| Crystal | experimental value | Method | Remark | Result |
|---|---|---|---|---|
| bytízite (Cu3SbSe3) | a = 7.981, b = 10.604, c = 6.834 Å (powder, X-ray diffraction, on the paper's own axes) | rev-vdW-DF2 | - | lattice constant a 7.935 Å; lattice constant b 10.459 Å; lattice constant c 6.963 Å |
| rock-salt VO | - | HSE06+D3 | in its own antiferromagnetic order | net moment 0.00 μB/atom |